DFT results

We ran r2SCAN meta-GGA on Mg13Pt2 (space group No. 2) and found that its theoretical band-gap energy is 0.0 eV. When a Ti interstitial in Mg2ZrO4 (space group No. 12) is calculated with r²SCAN, against HSE06's band edges, the donor energy level below the bottom of the conduction band is 0.61 eV and the deepest defect transition level, from the nearer of the VBM and CBM is 2.62 eV. As measured, HfS2 (P-3m1) has a band gap of 2.0 eV (1T layered) and a density of 6.03 g/cm³ (hexagonal, theoretical density). When 1T-HfS2 (space group P-3m1) is calculated with HSE06+D3, the theoretical E_g^dir is 2.67 eV, the theoretical E_gap with SO coupling is 1.57 eV, the density ρ is 6.32 g/cm3 and the energy relative to competing phases is -80 meV atom⁻¹. When CdS2O7 (space group No. 14) is calculated with HSE06 hybrid DFT, the theoretical E_g^dir is 6.34 eV. We ran the study of a defect (r²SCAN, against HSE06's band edges) on Hg incorporated on the Al sublattice in CuZn2AlTe4 (space group No. 121) and found that its E_form (mid-gap Fermi level, growth conditions favoring the defect) is -0.13 eV. We ran r2SCAN meta-GGA on the Ba2LuCuO4(110) surface (space group No. 123) (remark: may be polar) and found that its surface energy per unit area is 1.7 J/m^2. When SrZrSi2O7 (space group P21/c) is calculated with r2SCAN meta-GGA, the bulk modulus B is 108 GPa. We ran r2SCAN meta-GGA on the Pd8Ge2P(201) surface (space group No. 12) and found that its ΔE_ads of undissociated H2O at the r²SCAN level is -0.50 eV. We ran HSE06 hybrid DFT on SrPb3S4 (space group No. 221) and found that its theoretical E_g^dir is 0.90 eV. We ran r2SCAN meta-GGA on the CaPdPb(11-21) surface (space group No. 189) (remark: on the PdPb side of (11−21), with the saddle 0.48 eV below the gas) and found that its r2SCAN activation energy for H2S dissociation from the gas phase is 0.00 eV. We ran PET-OMATPES, in a cluster expansion on structures that the potential relaxed and DFT didn't on CoGa2O4 (space group Fd-3m) (pair: Co Ga) (remark: not scaled to DFT) and found that its chemical ordering energy from a cluster expansion fitted to a machine-learning potential and rescaled to DFT is 27 meV atom⁻¹. When the ThPb3(111) surface (space group No. 221) is calculated with r2SCAN meta-GGA (remark: on (111), N next to Th, H to Pb and Th), the energy barrier for NH3 dissociation from the molecularly adsorbed state (r²SCAN) is 1.28 eV, the r2SCAN activation energy for NH3 dissociation from the gas phase is 0.20 eV and the r2SCAN saddle-point energy for NH3 dissociation is 0.201 eV. We ran r2SCAN meta-GGA on Mn3Fe8Si5 (space group No. 221) and found that its highest magnetic moment on any atom is 2.88 Bohr magnetons, its saturation magnetisation μ_0M_s is 0.00 T, its magnitude of the spin polarisation of the Fermi-level density of states is 0.00 % and its energy by which FM order is favored over the best competing order is -29 meV per magnetic atom. When a S interstitial in Zr4SiC3 (space group No. 194) is calculated with r2SCAN meta-GGA (remark: with one Si atom pushed out of its site, with the framework broken), the E_bind (single S interstitial) is 2.04 eV. We ran r²SCAN+U on Mg7ZnNi16O32 (space group No. 121) and found that its net spin moment is 0.3 Bohr magnetons per atom. We ran G0W0@r²SCAN on Bi4GeSe7 (space group No. 164) and found that its quasi-particle gap from single-shot GW is 0.91 eV.